Within r2SCAN's bands with HSE06's correction to the gap (with spin-orbit coupling), half-Heusler TaRhSn (temperature: 900, doping: 20) is found to have a theoretical band gap with SOC (negative for band overlap) of 1.52 eV.
In the lab, Na3PS4 (P-421c) shows a band gap of 4.05 eV (powder, UV-vis diffuse reflectance). tetragonal Na3PS4 was studied in HSE06, where its theoretical band gap equals 3.37 eV.
Within r2SCAN+U+rVV10, CrICl2 [No. 12] is found to have a D_calc of 3.92 g cm⁻³ and an energy relative to the most stable decomposition products of 10 meV per atom.
Within r²SCAN, KLaSiS4 [No. 4] is found to have a cell volume per atom of 26.3 Å3/atom.
Sr8Ni8O23 [P1] was studied in r2SCAN+U, where its largest atomic magnetic moment equals 0.76 μ_B, its net magnetization equals 0.00 T and its lowest energy among non-FM spin configurations, referenced to FM equals -31 meV per magnetic atom.
Co2TiIn [Fm-3m] (double counting: fixed, kelvin: 600) was studied in PBEsol+DMFT at 600 K with a fixed double counting, paramagnetic, where its band gap of the paramagnetic state from DMFT equals 0.0 eV, its DMFT mass enhancement equals 2.0, its DMFT-calculated electronic heat capacity coefficient per f.u. equals 30.0 mJ/(mol K²), its DMFT long-time local moment along one axis in the paramagnetic state, maximum over sites equals 0.5 μ_B and its largest equal-time local moment along one axis in DMFT equals 1.60 μ_B.
Within r2SCAN+rVV10, Bi3O2Se3 [No. 139] is found to have a formation enthalpy of -0.80 eV atom⁻¹.
Measurements on TbAsO4 (I41/amd) find a volume of 13.33 Å³/atom (diffraction). TbAsO4 [No. 141] was studied in PBE, where its cell volume per atom equals 13.7 Å3/atom.
Within r2SCAN+rVV10, LiCaC2N [No. 186] is found to have a cell volume per atom of 12.6 Å3/atom.
Within r²SCAN, KCd4Bi3 [P4/mmm] is found to have a cell volume per atom of 32.6 Å3/atom.
Ba2Lu2O5 [No. 46] was studied in HSE06, where its theoretical band gap equals 3.88 eV.
V6Ir6Be2Ge5 [No. 156] (ISPIN = 1) was studied in r²SCAN, where its D_calc equals 10.59 g cm⁻³ and its cohesive energy equals 5.66 eV atom⁻¹.
NaLa2Ni2N3 [No. 139] was studied in PBE, where its D_calc equals 5.77 g cm⁻³, its energy relative to the most stable decomposition products equals -6 meV per atom, its cohesive energy equals 5.05 eV atom⁻¹ and its density of states at the Fermi level equals 0.45 per eV per atom.
RuBi2 [Pnnm] was studied in HSE06, where its theoretical band gap equals 0.19 eV.
Within PBEsol, Cu(NO3)2 [No. 15] is found to have a frontier d-band width W of 1.33 eV, a largest hopping integral in the frontier d bands of 0.158 eV and a spread of the on-site energies of the frontier d orbitals of 0.00 eV.
Na2Ir(OH)6 [No. 2] was studied in r2SCAN+rVV10, where its formation enthalpy equals -1.23 eV atom⁻¹.
KCr3SeS4 [No. 12] was studied in r²SCAN, where its formation enthalpy equals -1.11 eV atom⁻¹.
When LiTaO3 (R3c) is measured, the density is 7.45 g/cm³ (3m, single crystal). Within r²SCAN, LiNbO3-type LiTaO3 is found to have a D_calc of 7.45 g cm⁻³, an energy relative to the most stable decomposition products of -38 meV per atom and a cohesive energy of 6.56 eV atom⁻¹.
Experiment gives AgBr (bromargyrite, Fm-3m) a formation enthalpy of -100.4 kJ/mol (298 K). Within HSE06, AgBr [No. 164] is found to have a formation enthalpy of -0.43 eV atom⁻¹.
Li5Fe2Si2O9 [P-1] was studied in r2SCAN+U, where its D_calc equals 3.93 g cm⁻³.
Cs2FeVBr6 [No. 225] was studied in r2SCAN+U, where its D_calc equals 4.60 g cm⁻³ and its energy relative to the most stable decomposition products equals 68 meV per atom.
Y3Fe4Ni2Ge3Si3 [Imm2] was studied in r²SCAN, where its D_calc equals 6.35 g cm⁻³, its cohesive energy equals 4.99 eV atom⁻¹ and its density of states at the Fermi level equals 0.512 per eV per atom.
Re2TcNi2 [No. 63] was studied in r2SCAN+rVV10, where its cell volume per atom equals 12.8 Å3/atom.
Within r2SCAN+rVV10, RbSc2HTe2 [P4/mmm] (remark: the magnetic order is undecided) is found to have a largest atomic magnetic moment of 0.39 μ_B, a net magnetization of 0.12 T, an abs(P(E_F)) of 53 % and a lowest energy among non-FM spin configurations, referenced to FM of 1 meV per magnetic atom.
Within HSE06, LaLuAl2O6 [R32] is found to have a formation enthalpy of -3.38 eV atom⁻¹.
Heusler Cu2TiIn [No. 225] was studied in r²SCAN, where its D_calc equals 8.08 g cm⁻³, its energy relative to the most stable decomposition products equals 3 meV per atom, its cohesive energy equals 3.87 eV atom⁻¹ and its density of states at the Fermi level equals 0.45 per eV per atom.
BaCu2P4 [No. 139] was studied in r2SCAN+rVV10, where its cell volume per atom equals 18.7 Å3/atom.
KOH·4H2O [I41md] (no spin) was studied in r2SCAN+rVV10, where its D_calc equals 1.83 g cm⁻³ and its cohesive energy equals 3.57 eV atom⁻¹.
Within r²SCAN, NaTaSb2O6 [No. 163] is found to have a modulus of rigidity (G) of 17.8 GPa and an elastic modulus (E) of 43 GPa.
EuIrGaSn [No. 38] was studied in LDA, where its cell volume per atom equals 20.1 Å3/atom.
Within r²SCAN, La5NiSn2 [No. 69] is found to have a formation enthalpy of -0.59 eV atom⁻¹.
When HfRh (Pm-3m) is measured, the formation enthalpy is -0.9929 eV/atom (experimental value quoted from Topor and Kleppa). Within PBE, HfRh [Pm-3m] is found to have a formation enthalpy of -0.82 eV atom⁻¹.